Within HSE03, Cd$_2$ClP(11$\bar{2}$0) (space group No. 156) (4.3 Å thick film) is found to have a calculated smallest direct gap of 2.875 eV.

tetragonal zircon bismuth orthovanadate(110) (7.8 Å thick film) was studied in PBE+U, where its calculated smallest direct gap equals 2.396 eV.

Within HSE06, CdH$_2$SnSr(11$\bar{2}$0) (space group No. 156) (11.9 Å thick film) is found to have a calculated smallest direct gap of 1.058 eV.

Experimentally, Cs2O (R-3m) has a smallest direct gap of 2.2 eV (powder, 4.2 K, optical absorption). Within r²SCAN+D4, anti-CdCl2-type cesium monoxide is found to have a calculated smallest direct gap of 1.831 eV.

La$_4$N$_2$S$_3$(100) (space group No. 58) (13.6 Å thick film) was studied in HSE03, where its calculated smallest direct gap equals 1.290 eV.

Al$_4$As$_2$PSb (space group No. 8) was studied in PBEsol, where its calculated smallest direct gap equals 0.943 eV.

Within LDA, a sheet of MoS$_3$Se$_3$W$_2$ (space group No. 8) (2-layer slab) is found to have a calculated smallest direct gap of 1.552 eV.

Within PBE0@PBE, CaH$_4$Sr(100) (space group No. 31) (5.6 Å thick film) is found to have a calculated smallest direct gap of 5.062 eV.

Al$_2$As$_2$GaP(11$\bar{2}$0) (space group No. 156) (5.9 Å thick film) was studied in PBEsol, where its calculated smallest direct gap equals 0.414 eV.

Al$_5$AsP$_4$(100) (space group No. 82) (8.7 Å thick film) was studied in HSE06@PBE, where its calculated smallest direct gap equals 1.547 eV.

Measurements on bulk AgCl (Fm-3m) find a smallest direct gap of 5.1 eV (roughly, at an unstated temperature, from the absorption edge). Within PW91, rock salt silver(I) chloride(001) (5.4 Å thick film) is found to have a calculated smallest direct gap of 2.274 eV.

diamond-cubic germanium(111) (19.5 Å film with H-terminated surfaces) was studied in LDA, where its calculated smallest direct gap equals 0.249 eV.

orthorhombic barium hydride(100) (6.6 Å thick film) was studied in PBEsol, where its calculated smallest direct gap equals 2.729 eV.

The (010) surface of SnGeTe2 (space group Cm) (6.4 Å film) was studied in HSE06@PBE, where its calculated smallest direct gap equals 0.834 eV.

GaInSeTe (space group No. 160) was studied in LDA, where its calculated smallest direct gap equals 0.354 eV.

S$_2$SeZn$_3$ (space group No. 44) was studied in GLLB-SC, where its calculated smallest direct gap equals 3.128 eV.

Within r²SCAN+D3(BJ), Al$_2$InSb$_3$(100) (space group No. 44) (8.9 Å thick film) is found to have a calculated smallest direct gap of 1.215 eV.

As measured, bulk ClKO3 (P21/m) has a band gap of 8.0 eV (reflection and photoemission yield spectra). high-pressure rhombohedral ClKO$_3$(11$\bar{2}$0) (14.3 Å thick film) was studied in PBEsol, where its calculated smallest direct gap equals 5.161 eV.

As measured, bulk ZnO (wurtzite, P63mc) has a band gap of 3.44 eV (low temperature). The (001) surface of rock-salt ZnO (space group Fm-3m) (12.8 Å film) was studied in LDA (VWN), where its calculated smallest direct gap equals 2.235 eV.

Experiment gives bulk Cu2O (cuprite, Pn-3m) a band gap of 2.1 eV. A (111)-oriented surface of cuprite (dicopper oxide) (9.8 Å thick film) was studied in HSEsol, where its calculated smallest direct gap equals 1.921 eV.

Ag$_3$CsS$_2$(100) (space group No. 12) (21.9 Å thick film) was studied in PBEsol, where its calculated smallest direct gap equals 0.399 eV.

Within PBE+D3(BJ), Sb$_2$Te$_3$ (antimony tritelluride) (space group No. 62) is found to have a calculated smallest direct gap of 0.385 eV.

InN$_2$Sc (space group No. 123) was studied in WC, where its calculated smallest direct gap equals 0.902 eV.

AlGaSb$_2$ (space group No. 8) was studied in HSE06@PBE, where its calculated smallest direct gap equals 1.057 eV.

Within HSE06, a sheet of GeSb2S2Te2 (space group R3m) (1 layer) is found to have a calculated smallest direct gap of 1.030 eV.

Si$_2$N$_2$O (disilicon dinitride oxide) (space group No. 36) was studied in HSE06@PBE, where its calculated smallest direct gap equals 6.584 eV.

Within HSE06@PBE, a sheet of BiInSe$_3$ (space group No. 160) (2-layer slab) is found to have a calculated smallest direct gap of 1.450 eV.

Measurements on bulk AlSb (zincblende, F-43m) find a smallest direct gap of 2.4 eV. Within MS2, zinc blende aluminum antimonide(110) (11.0 Å thick film) is found to have a calculated smallest direct gap of 1.369 eV.

Within PBE+D3(BJ), C$_4$Si$_3$Sn (space group No. 156) is found to have a calculated smallest direct gap of 2.616 eV.

BaBiNa (space group No. 189) was studied in HSE06@PBE, where its calculated smallest direct gap equals 0.966 eV.

Experimentally, GaTe0.5Se0.5 (alloy, monoclinic, C2/m) has a band gap of 1.8 eV (nanostructure, photoluminescence). Within GLLB-SC, a sheet of Ga$_2$SeTe (space group No. 160) (4-layer slab) is found to have a calculated smallest direct gap of 0.804 eV.

Within RPBE, rock salt cesium fluoride(110) (12.8 Å thick film) is found to have a calculated smallest direct gap of 4.137 eV.